First-principles data

With PET-MAD-S 1.6+D3(BJ) (machine-learned potential), we obtain for Ge2 Pt3 Si1 Ti3 (I-4m2) a mean atomic volume of 17.0 Å³/atom.
With PET-MAD-S 1.6 (machine-learned potential), we obtain for cubic lead titanium oxide a mean atomic volume of 12.2 Å³/atom. When PbTiO3 (P4mm) is measured, the volume is 12.62 Å³/atom (298 K, diffraction).